DFT results

In experiments on unstrained SiC (3C, F-43m), the smallest direct gap is 6.0 eV (298 K). Calculations on 8H-SiC [P63mc] (+2% biaxial strain in the (0001) plane, other dimensions held) with HSE06@PBE yield a computed smallest direct gap of 3.872 eV.

Calculations on MgZn2S3 [P3m1, trigonal] with r2SCAN0 yield a computed smallest direct gap of 4.463 eV.

With r2SCAN meta-GGA, we obtain for VCuO4 [Imma, orthorhombic] a computed smallest direct gap of 0.800 eV.

With DFT-LDA, we obtain for an atomically thin sheet of Bi2Se2Te (under an in-plane biaxial strain of -1.6%) a computed smallest direct gap of 1.262 eV.

When unstrained Hf3N4 (cubic (c-Hf3N4), I-43d) is measured, the band gap is 1.8 eV. With DFT (PBE), we obtain for trihafnium tetranitride [I-43d, cubic] (under biaxial strain of +2.4% in the (001) plane) a computed smallest direct gap of 1.952 eV.

Calculations on ordered Sn0.5Si0.5SSe [C2, monoclinic] with DFT (PBEsol) yield a computed smallest direct gap of 1.670 eV.

When BAs (zinc blende, F-43m) is measured, the smallest direct gap is 4.12 eV (300 K, spectroscopic ellipsometry). Calculations on BAs [Fmm2] with r2SCAN+rVV10 yield a computed smallest direct gap of 0.851 eV.

In the lab, Ga2AlN3 (alloy, P63mc) shows a band gap of 4.09 eV (film, photoluminescence peak). Calculations on Ga2AlN3 [Cm, monoclinic] (under biaxial strain of -0.75% in the (001) plane) with HSE06@PBE yield a computed smallest direct gap of 3.958 eV.